Computed values

1. FeHoO3 perovskite: RPBE high-frequency dielectric constant 9.99
2. orthorhombic La3LuSe6 (No. 58): AM05 average volume per atom 26.4 Å3/atom; vs expt.: volume 26.68 Å³/atom (193 K, diffraction)